Compound	Symmetry	Case	experimental value	Theory	Remark	Calculated minimum direct band gap [eV]
B4 N5 Sc1	R3m	-	-	HSEsol	-	3.307
ordered In0.5Ga0.5Se	R3m	(0001) in-plane biaxial strain of +2%, no out-of-plane cell relaxation	-	DFT-LDA	doubtful: the gap is so narrow that the bands may be crossed or inverted	0.126
ordered Sc0.5Al0.5N	P3m1	uniaxial strain ∥ [11-20]: +2.4%	-	HSE06 hybrid DFT	-	4.497
ordered MgSe0.25Te0.75	P3m1	biaxially strained by +0.75% in the (0001) plane	-	HSE06@PBE	-	2.714
InAlP2	P3m1	-	Al0.5In0.5P (alloy, F-43m): smallest direct gap 2.61 eV (film, 6e+17 carriers per cm³, p-type cladding layer in laser structure, photoreflectance)	PBE0@PBE	-	2.915
Cd5 Mg1 Se3 Te3	P3m1	uniaxial strain ∥ [0001]: +1%	-	vdW-DF2	-	0.286
C40 CrSi2	P6222	+1% uniaxial strain along [0001]	unstrained CrSi2 (P6222): smallest direct gap 0.67 eV (optical absorption)	GW (G0W0 from PBE)	-	0.715
defect chalcopyrite mercury gallium selenide	I-4	+1.5% [001] uniaxial strain, lateral dimensions fixed	unstrained HgGa2Se4 (thiogallate, I-4): smallest direct gap 1.95 eV (300 K, optical)	HSE06@PBE	-	1.771
Ge1 S1 Se1	-	2D form	-	r2SCAN meta-GGA	doubtful: the gap is so narrow that the bands may be crossed or inverted	0.385
boron arsenide	Fmm2	-	BAs (zinc blende, F-43m): smallest direct gap 4.12 eV (300 K, spectroscopic ellipsometry)	HSE06 hybrid DFT	-	1.042
Cl1 P1 Zn2	P3m1	-	-	PBE0	-	0.979
Ni2SiO4	Fd-3m	spins alternating (001) planes	-	PBE+U	-	3.505
As1 K6 Nb1 Se8	R3	-	-	DFT (PBE)	-	1.202
ordered Sn0.2Ge0.1Si0.7	Cm	-	-	DFT (PBEsol)	-	0.448
ZnSnO3	C2/m	+4.5% uniaxial strain along [001]	unstrained ZnSnO3 (R-3): optical gap 3.7 eV (at an unstated temperature, by optical absorption)	HSE06@PBE	-	2.420
calcium fluoride	Fm-3m	+3% [001] uniaxial strain, lateral dimensions fixed	unstrained CaF2 (fluorite, Fm-3m): smallest direct gap 11.7 eV (single crystal, Γ15-Γ1 interband transition, above exciton peak, reflection spectra)	HSE06@PBE	-	9.519
Hf1 Se6 Sn1 Zr1	-	2D form	-	r2SCAN+rVV10	-	0.862
Cu2AlGaO4	P-3m1	at 3 GPa	-	DFT (PBE)	-	2.247
ordered GaTe0.25Se0.75	P3m1	uniaxial strain ∥ [11-20]: +2.4%	-	PBE0@PBE	-	1.607
Al1 Cs2 F6 Na1	Fm-3m	fixed Cs2NaFeF6 cell	-	DFT-LDA	-	7.086
S5 Se1 Sn3	P3m1	1 GPa	-	HSE06@PBE	-	1.945
Sc2AlGaN4	Pmmm	-	-	PBE0	-	2.712
Cl1 Ga2 I1 Te2	-	2D form, both in-plane lattice constants changed by +0.75%	-	PW91	-	1.759
C1 Ge1 O8 Si2	C2	-	-	HSE06@PBE	-	6.478